clinoenstatite-type magnesium metagermanate, Li at the Mg position (site 1 of 2), doped with 12.5% lithium
functional: LDA
net spin moment of the cell: 1 μB
largest spin moment on one atom: 0.242 μB

Ge2 Si2 Ta1 Ti1 (F222, No. 22)
functional: PBEsol
density of states within about 0.2 eV of the Fermi level: 0.282 states/eV per atom

Si8Ge7C (F-43m)
functional: PBEsol
density of states within about 0.4 eV of the Fermi level: 0.101 states/eV per atom
energy of mixing from SiC and SiGe in the F-43m structure: 163.4 meV/atom

Al2 Ga1 In1 N6 Y2 (P1, No. 1)
functional: r²SCAN
formation energy: -1.20 eV per atom

Bi1 Pb1(110) surface (P4/mmm, No. 123), 9.8 Å thick
functional: PBE
theoretical band gap: 0.00 eV

L12 NbCo₃
functional: PBEsol
volume: 11.6 Å³ per atom

Ge1 Sb4 Sn1 Te8 (C2/m, No. 12), isolated sheet, 2-layer
functional: rev-vdW-DF2
ionization energy: 4.81 eV

Nb1 O5 V1(010) surface (Cm, No. 8), 5.6 Å thick
functional: LDA
remark: doubtful: it includes the strain energy of another functional's geometry
surface energy: 0.65 J/m²

GeSi3C (P1), O substituting for C (next to 3 Ge and 1 Si), 1 in 6
functional: PBEsol
substitution energy: -2.92 eV

Fe3 Ni1 O4 (Pm3̄m, No. 221)
functional: PET-OMat-S (machine-learned potential)
bulk modulus: 148 GPa

InAl4Sb5 (R3m)
functional: PBE
remark: without LO-TO splitting
highest zone-center phonon: 315 cm⁻¹

CdSb-type zinc monoantimonide(100) surface, 9.4 Å thick
functional: LAK
ionization energy: 4.95 eV

Ir1 Pd3 (Pm3̄m, No. 221)
functional: PBEsol
density: 14.81 g/cm³
mean distance to the nearest neighbour: 2.727 Å
lattice constant a: 3.857 Å
mean distance from Pd to its 12 nearest neighbours: 2.727 Å
mean distance from Ir to its 12 nearest neighbours: 2.727 Å

Ag1 Ga1 Mg2 Se4 (Pmn2₁, No. 31)
functional: PBEsol
electron effective mass: 0.14 electron masses

GeSi7 (P-43m)
functional: PBE
lattice constant a: 5.508 Å

Ge1 Ru1(110) surface (Pm3̄m, No. 221), 6.4 Å thick
functional: PBEsol
work function: 4.87 eV

Fe1 Ti1 (Pm3̄m, No. 221)
functional: MACE-MPA-0 (machine-learned potential)
volume: 12.9 Å³ per atom
experimental value: volume 13.18 Å³/atom (diffraction)

As2 I2 Mo1 Ta1 (Cm, No. 8), isolated sheet, 1L
functional: PBE+D3(BJ)
mean distance to the nearest neighbour: 2.638 Å
height between the outermost atoms: 3.544 Å
lattice constant a: 3.505 Å
lattice constant b: 6.089 Å

HfTa2NbC4 (Cmmm), neutral Ta-on-Nb antisite, 32-atom cell
functional: r2SCAN+rVV10
density of states within about 0.4 eV of the Fermi level: 0.285 states/eV per atom

N2 Sc1 Y1 (C2/m, No. 12)
functional: PW91
theoretical gap between filled and empty levels: 0.135 eV

Ge1 N2 S1 Si1 (Cm, No. 8)
functional: PBEsol+D3
hole mass (harmonic mean over directions): 1.488 m_e

SnGeO4 (I-4m2)
functional: r²SCAN
lattice constant a: 3.863 Å
lattice constant c: 9.688 Å

Cd1 Ni1 Se2(112̄0) surface (R3m, No. 160), 8.2 Å thick
functional: PBE
magnetic moment: 0.07 μB per atom

Si3 Sn1 (P4̄m2, No. 115), Ga at the Sn position, on 1 of 8 sublattice sites
functional: LDA
remark: doubtful: it includes the strain energy of another functional's geometry
substitution energy: -0.05 eV

Co1 Ni1 O4 (P2/m, No. 10), isolated sheet, 1L
functional: PBEsol
density of states within about 0.2 eV of the Fermi level: 0.455 states/eV per atom
spin polarisation near the Fermi level: -91.46 %
largest spin moment on one atom: 0.765 μB

Al3 As2 P1 (I4̄m2, No. 119)
functional: PET-OMAD-S (machine-learned potential)
remark: without LO-TO splitting
highest zone-center phonon: 420 cm⁻¹

Ta6CN2 (P-31m), neutral Ta vacancy, 27-atom cell, from the pure elements
functional: MACE-MPA-0 (machine-learned potential)
formation energy: 2.99 eV

Ag1 In2 Li2 (R3m, No. 160), neutral Li on the In site (next to 4 Ag, 3 In and 7 Li), 35-atom host supercell
functional: PBE+D3
density of states within about 0.4 eV of the Fermi level: 0.240 states/eV per atom

R8 germanium (R3̄, No. 148), neutral Ge interstitial, supercell size: 32 atoms, reference: pure elements
functional: PBEsol
formation energy: 2.14 eV

scandium aluminate (ScAlO₃) (R3c, No. 161)
functional: PBEsol
remark: doubtful
electron effective mass: 2.76 electron masses

Al3 As2 Ga2 P3 (Cm, No. 8), neutral P on the Ga site (next to 3 As and 1 P), supercell size: 30 atoms, reference: pure elements
functional: PBE+D3(BJ)
remark: doubtful: it includes the strain energy of another functional's geometry
formation energy: 2.46 eV

Ca1 Cu7 Hf1 Hg3 (Pm, No. 6), Ag at the Cu position (site 1 of 7), doped with 7.14% silver
functional: PBEsol
lattice constant a: 5.002 Å
lattice constant b: 4.144 Å
lattice constant c: 9.665 Å
mean distance from the doped site to its 10 nearest neighbours: 2.747 Å
change in volume per atom: 1.896 %